First-principles data

compound & space group & system & functional & remark & result & measured \\
\hline
TaNb$_{2}$C$_{2}$ & Immm, no. 71 & - & r2SCAN & - & ρ 9.94 g/cm3; formation energy with respect to competing phases 42 meV per atom; cohesive energy 7.85 eV per atom; total DOS at the Fermi energy 0.34 per eV per atom & - \\
Sn$_{4}$(CO$_{3}$)Br$_{6}$·H$_{2}$O & P2$_{1}$/m, no. 11 & - & HSE06 & - & calculated direct gap E$_{g}$^dir 3.47 eV & - \\
Ti$_{2}$CuN & P6$_{3}$/mmc, no. 194 & - & r2SCAN & - & bulk modulus B$_{0}$ 169 GPa & - \\
Ru2DyB (101) & Pnma, #62 & - & RPBE & on (101), next to Dy and Ru & dissociation barrier of adsorbed N$_{2}$ (RPBE) 2.02 eV; DFT-RPBE N$_{2}$ dissociation barrier starting from the gas-phase molecule 0.34 eV; E$_{ads}$(dissociated N$_{2}$, adjacent fragments, RPBE) -0.54 eV; RPBE transition-state energy for N$_{2}$ dissociation 0.344 eV & - \\
AgZn$_{2}$AlO$_{4}$ & I$\bar{4}$2m, no. 121 & - & r2SCAN & - & volume 12.1 Å³ per atom & - \\
HgZn$_{4}$TeSe$_{4}$ & Imm2, no. 44 & - & r2SCAN & - & ρ 6.02 g/cm3; formation energy with respect to competing phases 53 meV per atom; cohesive energy 2.54 eV per atom & - \\
NaGe$_{2}$N$_{3}$(110) slab & Cmc2$_{1}$, no. 36 & - & HSE06, as a correction to r2SCAN+rVV10 & - & HSE06 E$_{vac}$ − E$_{VBM}$ at the most stable surface 5.63 eV; depth of the HSE06 conduction band minimum below the vacuum level 1.35 eV & - \\
Sm$_{3}$Bi$_{5}$O$_{12}$ & P1, no. 1 & - & HSE06 & 4f levels left out & calculated direct gap E$_{g}$^dir 3.61 eV; bandgap calculated with spin–orbit coupling (SOC) 3.39 eV & - \\
Pd5ErSi & P4/mmm, #123 & - & r2SCAN & - & G-modulus 63 GPa; Young's modulus (Y) 168 GPa & - \\
BaSrTa$_{2}$O$_{7}$ & Immm, no. 71 & neutral oxygen vacancy (VO) & r2SCAN & - & change in total supercell magnetisation on introducing a vacancy 0.00 Bohr magnetons & - \\
BaAg$_{2}$SiS$_{4}$ & I222, no. 23 & - & derived from HSE06, and from the study of doping limits (r2SCAN, against HSE06's band edges) & - & width of the Fermi-level window between the doping limits 1.54 eV & - \\
NbGaGe(010) slab & Cmcm, no. 63 & - & the study of adsorption in BEEF-vdW (on RPBE's structures) & - & BEEF-vdW ensemble uncertainty in the H adsorption energy 0.06 eV & - \\
SrB$_{2}$ & P6/mmm, no. 191 & - & r2SCAN & - & ρ 4.32 g/cm3; cohesive energy 4.61 eV per atom; total DOS at the Fermi energy 0.477 per eV per atom & - \\
ZnBe$_{2}$Se$_{3}$(010) slab & Cc, no. 9 & - & r2SCAN+rVV10 & - & ionisation energy 6.08 eV & - \\
Ag$_{16}$Zn$_{8}$SnSi$_{7}$O$_{32}$ & P1, no. 1 & - & r2SCANh & - & volume 13.2 Å³ per atom & - \\
Mn$_{5}$GeB$_{2}$ & I4/mcm, no. 140 & - & r2SCAN & - & magnetic moment per atom 1.33 μB/atom & - \\
Sc$_{5}$Cu$_{2}$ & I4/mmm, no. 139 & - & r2SCAN & - & G-modulus 38 GPa; Young's modulus (Y) 96 GPa & - \\
BaBiO(BO$_{3}$) & Pna2$_{1}$, no. 33 & - & HSE06 & - & calculated energy gap 5.09 eV & - \\
CoSn$_{2}$ & I4/mcm, no. 140 & - & r2SCAN & - & ΔE$_{f}$ 0.11 eV per atom & - \\
HgGa$_{2}$S$_{2}$ & R$\bar{3}$m, no. 166 & - & vdW-DF3-opt2 & - & magnetic moment per atom 0.00 μB/atom & - \\
AgCuHgGeS$_{4}$(101) slab & I$\bar{4}$, no. 82 & - & r2SCAN+rVV10 & - & specific surface energy 0.53 J m-2 & - \\
wolframite-type InVO4 & P2/c & (111) surface & r2SCAN+rVV10 & - & specific surface energy 1.07 J m-2 & - \\
Zr$_{5}$CuSn$_{3}$(10$\bar{1}$0) slab & P6$_{3}$/mcm, no. 193 & - & RPBE & - & RPBE adsorption energy of H -0.94 eV; adsorption energy of OH calculated with the RPBE functional -1.77 eV; ΔE_H* − ΔE_OH* from RPBE 0.83 eV & - \\
Y$_{2}$FeCrO$_{6}$(111) slab & P2$_{1}$/c, no. 14 & - & r2SCAN+U & - & E$_{ads}$(H) on an anion -1.25 eV & - \\
Zn$_{8}$NiTa$_{15}$N$_{32}$ & C2, no. 5 & - & r2SCAN & - & magnetic moment per atom 0.00 μB/atom & - \\
YNiGa$_{3}$Ge & I4mm, no. 107 & - & r2SCAN+rVV10 & - & ΔE$_{f}$ -0.55 eV per atom & - \\
Fe$_{7}$Co$_{24}$Ge & Pm$\bar{3}$m, no. 221 & - & r2SCAN & - & largest atomic magnetic moment 2.93 Bohr magnetons; μ_0M_s 2.03 T; absolute spin polarisation at the Fermi level 55 %; energy by which FM order is favored over the best competing order 59 meV per magnetic atom & - \\
Ba$_{6}$Si$_{2}$O(001) slab & P2$_{1}$/c, no. 14 & - & r2SCAN & - & specific surface energy 0.41 J m-2 & - \\
ZnO(10$\bar{1}$0) slab & - & - & r2SCAN+rVV10 & - & ionisation energy 5.89 eV & ionisation energy = 7.82 eV ((10-10) face) \\
LuScIr2 & P4/mmm & - & r2SCAN & - & volume 17.6 Å³ per atom & - \\
Fe$_{8}$Co(301) slab & I4/mmm, no. 139 & - & r2SCAN & - & specific surface energy 2.58 J m-2 & - \\
Mg$_{7}$Zn$_{16}$BiAs$_{16}$ & C2/m, no. 12 & - & r2SCANh & - & calculated energy gap 0.00 eV & - \\